Au1 Na1 Te1 [#167] was studied in r2SCAN+rVV10, where its net magnetic moment μ equals 0.00 μB/atom.

Cd1 Ra1 Si1 Te4 [#82] was studied in HSE06+D3, where its theoretical lowest direct bandgap equals 1.07 eV, its mass per unit volume equals 5.98 g cm⁻³ and its energy relative to competing phases equals 14 meV/atom.

Ce1 Ir3 [#194] was studied in PBE, where its mass per unit volume equals 17.27 g cm⁻³, its energy relative to competing phases equals 157 meV/atom, its cohesive energy Ec equals 7.04 eV per atom and its density of states at the Fermi level equals 0.69 per eV per atom.

Co3 Cu1 O12 Os4 [#204] was studied in r2SCAN, where its net magnetic moment μ equals 0.00 μB/atom.

Within LAK, K1 Na2 P1 [#59] is found to have a mass per unit volume of 1.76 g cm⁻³ and an energy relative to competing phases of 25 meV/atom.

Within r2SCAN+rVV10, Gd1 H6 N3 [#182] is found to have a formation energy of -0.66 eV per atom.

Within r2SCAN, H2 Hg1 La1 Ni1 [#194] is found to have a net magnetic moment μ of 0.00 μB/atom.

Within PBE, strontium selenite [#14] is found to have an average volume per atom of 17.2 Å³ per atom. When SrSeO3 (P21/m) is measured, the volume is 15.29 Å³/atom (295 K, diffraction).

Within HSE06+D3, BeIBr [Cmc21] is found to have a net magnetic moment μ of 0.00 μB/atom.

Cl6 Mn1 Na1 Rb2 [#87] was studied in r2SCAN+U, where its average volume per atom equals 26.7 Å³ per atom.

Within r2SCAN, YbLu2F8 [Cm] is found to have a formation energy of -4.26 eV per atom.

Co1 Fe3 Sc2 [#194] was studied in r2SCAN, where its maximum local magnetic moment equals 2.64 μB, its μ_0M_s equals 0.92 T, its magnitude of the spin polarisation of the Fermi-level density of states equals 7 % and its energetic preference for ferromagnetism over the lowest-lying alternative ordering equals 98 meV per magnetic atom.